Simulation summary

formula  space group  system  method  remark  V/N [A^3/atom]  experiment
δ-TiCu  -  -  LDA  -  13.1  volume 14.08 Å³/atom (diffraction)
antifluorite Rb2Se  Fm-3m  -  PBE  -  44.4  volume 42.97 Å³/atom (diffraction)
B2 ZrRu  -  -  LAK  -  18.2  volume 17.16 Å³/atom (diffraction)
w-AlN  -  -2% biaxial strain parallel to (0001)  MEAM (force field)  -  10.2  unstrained AlN (P63mc): volume 10.43 Å³/atom (diffraction)
2H-ZnS  -  +1.5% biaxial strain parallel to (0001)  PBEsol  -  19.6  unstrained ZnS (P63mc): volume 19.81 Å³/atom (diffraction)
cassiterite (SnO2)  -  +0.5% axial strain in the [001] direction  PBEsol  -  12.2  unstrained SnO2 (P42/mnm): volume 11.91 Å³/atom (diffraction)
rhombohedral SnGeSSe  R3m, rhombohedral  +3% biaxial strain parallel to (0001)  rSCAN  -  24.9  -
alpha-Ta2C  P-3m1  +1% uniaxial strain along [0001]  PBEsol  -  13.7  unstrained Ta2C (P-3m1): volume 13.77 Å³/atom (293 K, diffraction)
Pt2Si  I4/mmm  +1.5% uniaxial strain along [100]  PBEsol  -  15.3  unstrained Pt2Si (I4/mmm): volume 15.49 Å³/atom (diffraction)
TlInS2-II  -  -  LDA  -  23.0  volume 23.39 Å³/atom (diffraction)
orthorhombic Ta3NbC4  Cmmm, orthorhombic  -  r2SCAN  -  11.1  -
cubic ScN  -  -  PBEsol  -  11.1  volume 11.39 Å³/atom (diffraction)
B2 MgAg  -  +4.5% biaxial strain parallel to (001)  PBE+D3(BJ)  doubtful: the k-mesh, or the interpolation on it, may be too coarse  18.2  unstrained MgAg (Pm-3m): volume 16.85 Å³/atom (diffraction)
rhombohedral NaNCO  R3m, rhombohedral  +2.4% biaxial strain parallel to (0001)  PBEsol  -  14.8  unstrained NaNCO (R3m): volume 13.93 Å³/atom (diffraction)
tetragonal LaRu2P2  I4/mmm, tetragonal  -  PET-OMAD-S (machine-learned potential)  -  17.1  -
KLiTe  P4/nmm  +1% uniaxial strain along [001]  LDA  -  27.7  unstrained KLiTe (P4/nmm): volume 30.12 Å³/atom (diffraction)
tetragonal BaHI  P4/nmm, tetragonal  -  PBE+D3(BJ)  -  28.8  volume 28.73 Å³/atom (diffraction)
tetragonal RbLiI2  P4/mmm, tetragonal  -  PET-OMAD-S (machine-learned potential)  -  39.8  -
TiRuAgGa  I-4m2  -  RPBE  -  15.7  -
cubic HfCl2  Fm-3m, cubic  -  PBEsol  -  19.2  -
fcc Al  -  at 12 gigapascals  PBEsol  -  14.5  Al (Fm-3m) at ambient pressure: volume 16.41 Å³/atom (diffraction)
cubic LaB6  Pm-3m, cubic  -1.6% biaxial strain parallel to (001)  PBE  -  9.9  unstrained LaB6 (Pm-3m): volume 10.26 Å³/atom (diffraction)
zinc-blende CdSe  -  +1.6% biaxial strain parallel to (001)  MACE-MPA-0 (machine-learned potential)  -  30.5  unstrained CdSe (P63mc): volume 28.05 Å³/atom (diffraction)
half-Heusler LiAlSi  -  +2% biaxial strain parallel to (110)  LDA  -  17.4  unstrained LiAlSi (F-43m): volume 17.38 Å³/atom (diffraction)
SrCAs2  R-3m  -  PBEsol  -  33.1  -
tetragonal GaBP2  P-4m2, tetragonal  -  rSCAN  -  15.8  -
hcp Ru  P63/mmc  at 3 GPa  GFN1-xTB (tight binding)  -  13.9  Ru (P63/mmc) at ambient pressure: volume 13.55 Å³/atom (diffraction)
tetragonal NiCuAl  I4mm, tetragonal  -  PBEsol  -  11.7  -
cubic Ti3AlGe  Pm-3m, cubic  -  TPSS  -  19.9  -
B1 YS  -  -  PBE  -  21.1  volume 20.65 Å³/atom (diffraction)
alpha-Tl  -  -  PBEsol  -  28.5  volume 28.57 Å³/atom (297 K, diffraction)
AlB2-type ScB2  P6/mmm  -  PBE  -  10.0  volume 10.08 Å³/atom (diffraction)